{"compound": "Nb-Rh-Hg compound NbRh2Hg", "space_group": "I4/mmm", "method": "PBEsol", "volume [Å³/atom]": 16}
{"compound": "strontium lead hafnium sulfide (SrPbHf2S6)", "space_group": "Imm2", "method": "PBEsol", "density [g/cm³]": 6.115, "mean distance to the nearest neighbour [Å]": 2.580, "lattice constant a [Å]": 6.877, "lattice constant b [Å]": 9.573, "lattice constant c [Å]": 6.963, "mean distance from S to its 2 nearest neighbours [Å]": 2.506}
{"compound": "NaNCO", "space_group": "R3m", "method": "PBEsol", "remark": "without LO-TO splitting", "highest zone-center phonon [cm-1]": 2268}
{"compound": "Hg2Zn3S3Se2", "space_group": "R3m", "method": "vdW-DF3-opt2", "volume [Å³/atom]": 23}
{"compound": "Cd3ZnS3Te", "space_group": "Pm", "system": "(010) plane strained biaxially by +1%", "method": "HSE06", "calculated band gap [eV]": 1.6}
{"compound": "1T-Sc2CCl2", "method": "HISS", "calculated smallest direct gap [eV]": 2.433}
{"compound": "Sn2Ge3", "space_group": "C2/m", "method": "optB86b-vdW", "remark": "doubtful: it includes the strain energy of another functional's geometry", "formation energy [eV/atom]": 0.0}
{"compound": "hafnium disulfide", "space_group": "Pbcn", "method": "rSCAN", "volume [Å³/atom]": 22}
{"compound": "RbPtO6Cl", "space_group": "P312", "system": "+0.5% uniaxial strain along [0001]", "method": "r²SCAN", "lattice constant a [Å]": 4.894, "lattice constant c [Å]": 6.379, "density [g/cm³]": 5.169, "mean distance to the nearest neighbour [Å]": 1.869, "shortest distance from Pt to its first shell of neighbours [Å]": 1.985, "longest distance from Pt to its first shell of neighbours [Å]": 1.985}
{"compound": "MgZnSSe", "space_group": "P4/mmm", "method": "PET-MAD-S 1.6 (machine-learned potential)", "lowest optical phonon at the zone centre (negative if imaginary) [cm⁻¹]": -100.7}
{"compound": "hafnium zirconium tin carbide (Hf3ZrSn2C2)", "space_group": "P3m1", "method": "MACE-MPA-0 (machine-learned potential)", "shear modulus (Hill average) [GPa]": 98.42, "Young's modulus (Hill average) [GPa]": 246.5, "elastic constant C11 [GPa]": 298.0, "elastic constant C12 [GPa]": 120.7, "elastic constant C13 [GPa]": 92.63, "elastic constant C33 [GPa]": 287.3}
{"compound": "Ta2Al3", "space_group": "C2/m", "method": "HSE06", "calculated band gap [eV]": 0.0}
{"compound": "W-Pd compound WPd2", "space_group": "Immm", "method": "EAM (force field)", "lowest optical phonon at the zone centre (negative if imaginary) [cm⁻¹]": 83.18}
{"compound": "Ca3SSe2", "space_group": "P-3m1", "system": "at 1 GPa", "method": "r²SCAN", "calculated band gap [eV]": 2.5}
{"compound": "NaY2AgSe4", "space_group": "P2/m", "system": "-2% uniaxial strain along [010]", "method": "SevenNet-l3i5 (machine-learned potential)", "energy relative to the unstrained cell [meV/atom]": 2.229, "uniaxial stress, positive in tension [GPa]": -1.417}
{"compound": "TaW2Mo", "space_group": "Pm", "method": "r²SCAN", "resistivity at 300 K [μΩ cm]": 4}
{"compound": "nickel copper antimonide (NiCuSb2)", "space_group": "P-3m1", "system": "(11-20) plane strained biaxially by +2%", "observed": "unstrained NiCuSb2 (P-3m1): a = 4.051, c = 5.138 Å (diffraction)", "method": "r²SCAN", "lattice constant a [Å]": 4.108, "lattice constant c [Å]": 5.207, "density [g/cm³]": 8.139, "mean distance to the nearest neighbour [Å]": 2.610, "shortest distance from Sb to its first shell of neighbours [Å]": 2.617, "longest distance from Sb to its first shell of neighbours [Å]": 2.766}
{"compound": "B4As3P", "space_group": "Cm", "method": "MS-B86bl", "volume [Å³/atom]": 13}
{"compound": "Ta-Pt compound TaPt", "space_group": "Pmma", "method": "vdW-DF2", "volume [Å³/atom]": 18}
{"compound": "In7PAs6", "space_group": "R3m", "method": "PBEsol", "lowest optical phonon at the zone centre (negative if imaginary) [cm⁻¹]": 24.63, "mean lattice thermal conductivity at 300 K [W/(m K)]": 18.68, "lattice thermal conductivity across the c axis at 300 K [W/(m K)]": 18.92, "mean lattice thermal conductivity at 300 K with a single isotope of each element [W/(m K)]": 18.71}
{"compound": "sodium gold tin selenide (NaAuSnSe2)", "space_group": "P2/c", "method": "MACE-MPA-0 (machine-learned potential)", "volume [Å³/atom]": 28}
{"compound": "strontium gold bismuth antimonide (Sr4Au4Bi3Sb)", "space_group": "P-43m", "method": "HSE06", "calculated band gap [eV]": 0.0}
{"compound": "CrB-type YGe", "system": "uniaxial strain ε = -3.6% along [100]", "method": "HSE06", "lowest optical phonon at the zone centre (negative if imaginary) [cm⁻¹]": 112.3}
{"compound": "magnesium cadmium zinc oxide (MgCdZnO3)", "space_group": "P21/m", "method": "HSE06", "formation energy [eV/atom]": -1.7}